Ag2Se3Si (space group Cmc21), (100)-oriented surface, slab thickness = 18.0 Å by revTPSS → E_vac − E_VBM 5.35 eV
MnPt7Si2 (space group I4/mmm), (100)-oriented surface, slab thickness = 7.9 Å by HSE12s (remark: not the ground state) → computed band-gap energy 0.00 eV
Al2Br3P3Si2 (space group P31m), two-dimensional (2D) nanosheet, 2 layers thick by LDA (remark: doubtful) → E_vac − E_VBM 6.37 eV
Bi2U (space group P4/nmm) by rVV10 (remark: not the ground state) → total magnetic moment per atom 0.70 μB/atom
GeS2Sc4 (space group P21/m), Sc_Ge^0, pure-element reservoirs, 28-atom supercell by r2SCAN+rVV10+SOC (remark: doubtful: it includes the strain energy of another functional's geometry) → E_form 3.66 eV
Ba5Mg (space group C2/m), (100)-oriented surface, slab thickness = 20.5 Å by HSE06 → vacuum work function 2.38 eV
CoRuSc4 (space group I422), (100)-oriented surface, slab thickness = 12.5 Å by N12 → vacuum work function 2.39 eV
CdPb4S5 (space group I4/m), (001)-oriented surface, slab thickness = 8.8 Å by HSE06 → E_vac − E_VBM 4.97 eV
AlAsSe3 (space group C2/m), Ar_i^0, pure-element reservoirs, 30-atom supercell by r2SCAN+D3(BJ) → E_form 0.79 eV
BiSbTe3, sheet by PBEsol → hole effective mass (harmonic mean over directions) 0.343 m0
GaLaSe2 (space group Cmcm), (001)-oriented surface, slab thickness = 8.4 Å by HSE06 → CBM depth below vacuum 3.79 eV
AgBiSn (space group F-43m), Au_Ag, 25% Au-doped by vdW-DF3-opt2 (remark: doubtful) → density of electronic states g(E) within roughly 0.4 eV on either side of the Fermi level 0.358 states/eV per atom
PdZn3 (space group I4/mmm), (100)-oriented surface, slab thickness = 7.4 Å by PET-OMat-S (machine-learned potential) → surface energy 1.13 J/m^2
Ag5CaLa4 (space group P4/mmm), Ag_Ca^0, supercell size: 40 atoms by PBEsol → density of electronic states g(E) within roughly 0.4 eV on either side of the Fermi level 0.968 states/eV per atom
CaO4Sc2 (space group Cmcm) by SevenNet-0 (machine-learned potential) → atomic volume 12.1 Å³/atom [observed: CaO4Sc2 (Pnma): volume = 11.80 Å³/atom (diffraction)]
Pt2Te3 (space group C2/m), Ge_Pt (next to 3 Pt and 3 Te), site fraction 1/12 by r2SCAN+SOC (remark: doubtful: it includes the strain energy of another functional's geometry) → substitution energy E_sub 1.28 eV
AsO8PSc2 (space group Amm2) by r2SCAN → mean As–neighbor distance (4 nearest neighbors) 1.691 angstrom
BIr6Sc2 (space group Fm-3m), (111)-oriented surface, slab thickness = 13.8 Å by PET-OMAD-S (machine-learned potential) → surface energy 2.39 J/m^2
S5Ta3 (space group P1) by r2SCAN → formation energy per atom -1.26 eV atom⁻¹
Co2Ge3O8 (space group C2/m) by r2SCAN → maximum spin magnetic moment on a single atom 2.591 μB
thortveitite-type In2Ge2O7 (space group C2/m), Si substituting for Ge, 16.7% Si by TPSS → computed width of the largest electronic gap close to E_F 2.497 eV, computed gap between the highest occupied and lowest unoccupied levels 2.497 eV [observed: undoped In2Ge2O7 (C2/m): band gap = 4.43 eV]
YSc2Pd4Zn (space group R-3m), (11-20) surface, 4.6 Å film by r2SCAN+SOC → density of electronic states g(E) within roughly 0.2 eV on either side of the Fermi level 0.622 states/eV per atom
ordered Ba0.8Ca0.2F2 (space group I4/m), V_F^0 (7-fold site), pure-element reservoirs, 30-atom supercell by PBEsol → E_form 6.40 eV
Ni2PtRu (space group P4/mmm), (110)-oriented surface, slab thickness = 9.3 Å by r2SCAN → computed band-gap energy 0.00 eV
Zr2Pt3Se10 (space group C2/m), sheet, 1 layer by rVV10 → E_vac − E_VBM 5.43 eV
Hf2WTiC4 (space group R3m), P substituting for C (next to 3 Hf and 3 W), 1 in 16 by HISS → density of electronic states g(E) within roughly 0.4 eV on either side of the Fermi level 0.130 states/eV per atom
TiSn2Pt2Se10, sheet by HSE12+SOC → CBM depth below vacuum 5.16 eV
AgMgSr (space group P4/nmm), (100)-oriented surface, slab thickness = 11.3 Å by r2SCAN → average nearest-neighbor distance 3.005 angstrom, vertical distance between the film's topmost and bottommost nuclei 9.157 angstrom, closest atom–atom distance 2.797 angstrom
FeSc6Zn5 (space group Immm) by HSE06 → density of electronic states g(E) within roughly 0.4 eV on either side of the Fermi level 0.472 states/eV per atom
wurtzite CdSe (space group P63mc), Be substituting for Cd, 25% Be by HSE12s → computed width of the largest electronic gap close to E_F 1.928 eV, computed gap between the highest occupied and lowest unoccupied levels 1.928 eV [observed: undoped CdSe (P63mc): band gap = 1.7 eV (bulk)]
AuIr2Zn3 (space group P2/m) by r2SCAN+D3(BJ) → density of electronic states g(E) within roughly 0.4 eV on either side of the Fermi level 0.200 states/eV per atom
Pb2SeSnTe2 (space group P3m1), (11-20)-oriented surface, slab thickness = 6.7 Å by MS0 (remark: doubtful: it includes the strain energy of another functional's geometry) → surface energy 0.38 J/m^2